First-principles data

According to r2SCAN+rVV10, the (10-11) surface of Mo6V (space group R-3m, no. 166) (7.5-Å-thick slab) has a computed band gap of 0.00 eV.
At the DFT (r2SCAN) level, the (110) surface of Al5CuIr4 (space group P4/mmm, no. 123) (8.4-Å-thick slab) shows a computed band gap of 0.00 eV.
According to hybrid DFT (HSE06), AsCuSr (space group P-6m2, no. 187) has a computed band gap of 0.00 eV.
According to MGGAC, the (100) surface of Ru2Si (space group C2/m, no. 12) (19.4-Å-thick slab) has a computed band gap of 0.00 eV.
At the HSE12s level, the (100) surface of BiCsMg (space group P4/nmm, no. 129) (10.0-Å-thick slab) shows a computed band gap of 1.00 eV.
According to HISS, the (100) surface of Co3Ag2Cu2 (space group I4mm) (4.0 Å film) has a computed band gap of 0.00 eV.
In the lab, CdGeP2 (I-42d) shows a band gap of 1.72 eV. At the DFT-PBEsol level, CdGeP2 (space group Cm, no. 8) shows a computed band gap of 0.00 eV.
At the MS-B86bl level, PtTi4Zr (space group Cmmm, no. 65) shows a computed band gap of 0.00 eV.
According to mBEEF, the (010) surface of Hf6In5Sb (space group Cmmm) (13.2 Å film) has a computed band gap of 0.00 eV.
At the hybrid DFT (HSE06) level, the (10-10) surface of AcHO (space group R-3m, no. 166) (4.8-Å-thick slab) shows a computed band gap of 2.39 eV.
According to HSE12s, the (001) surface of Al2Au5Zn2 (space group C2/m, no. 12) (20.7-Å-thick slab) has a computed band gap of 0.00 eV.
According to HSEsol, the (010) surface of Ga2GePd8 (space group Immm, no. 71) (10.5-Å-thick slab) has a computed band gap of 0.00 eV.
According to hybrid DFT (HSE06), the (110) surface of HfIr5Ta4 (space group P4/mmm, no. 123) (8.1-Å-thick slab) has a computed band gap of 0.00 eV.
According to BEEF-vdW, the (100) surface of Au3Ge2 (space group P-1, no. 2) (19.5-Å-thick slab) has a computed band gap of 0.00 eV.
According to r2SCAN-L, the (100) surface of Ca2IrPdZn (space group Imm2, no. 44) (4.2-Å-thick slab) has a computed band gap of 0.00 eV.
At the mBEEF level, the (100) surface of Ag2Si2Tb (space group I4/mmm, no. 139) (4.1-Å-thick slab) shows a computed band gap of 0.00 eV.
At the DFT (r2SCAN) level, Nb2B (space group Pnnm) shows a computed band gap of 0.00 eV.
At the hybrid DFT (HSE06) level, the (001) surface of Ag2Cu5 (space group I4/mmm) (11.9 Å film) shows a computed band gap of 0.00 eV.
According to HSE12s, the (100) surface of CoV7 (space group I4/mmm, no. 139) (6.2-Å-thick slab) has a computed band gap of 0.00 eV.
At the optPBE-vdW level, AsC2CdTa4 (space group Amm2, no. 38) shows a computed band gap of 0.00 eV.
According to DFT (r2SCAN), the (100) surface of AlCuPd2 (space group I4/mmm, no. 139) (10.0-Å-thick slab) has a computed band gap of 0.00 eV.
At the DFT-PBEsol level, the (110) surface of MoTi5 (space group P-1, no. 2) (7.9-Å-thick slab) shows a computed band gap of 0.00 eV.
According to hybrid DFT (HSE06), N4TiVZr2 (space group R3m, no. 160) has a computed band gap of 0.00 eV.
At the hybrid DFT (HSE06) level, the (110) surface of Co2Ga3V (space group P4/mmm, no. 123) (7.9-Å-thick slab) shows a computed band gap of 0.00 eV.
According to r2SCAN-L, the (110) surface of GaNiPdSc (space group F-43m, no. 216) (4.3-Å-thick slab) has a computed band gap of 0.00 eV.
At the DFT-PBEsol level, the (100) surface of MgHg4Se5 (space group I-4m2) (6.5 Å film) shows a computed band gap of 0.67 eV.
At the HISS level, the (10-11) surface of BaBiBrCa (space group R-3m, no. 166) (13.5-Å-thick slab) shows a computed band gap of 2.27 eV.
According to SOGGA, TaSn2PtSe8 (space group Pm) has a computed band gap of 0.00 eV.
According to hybrid DFT (HSE06), the (11-20) surface of Cl6CsI (space group R-3m, no. 166) (10.0-Å-thick slab) has a computed band gap of 3.10 eV.
At the MS-PBEl level, the (110) surface of AlTi3Zn (space group Cmcm, no. 63) (7.6-Å-thick slab) shows a computed band gap of 0.00 eV.
According to HISS, the (10-11) surface of Cu7Nb6 (space group R-3m, no. 166) (12.6-Å-thick slab) has a computed band gap of 0.00 eV.
According to hybrid DFT (HSE06), a (11-20) film of CaZrP2 (about 9 Å thick (on the ordered crystal's own axes), with Cd for the outermost Ca) has a computed band gap of 0.25 eV.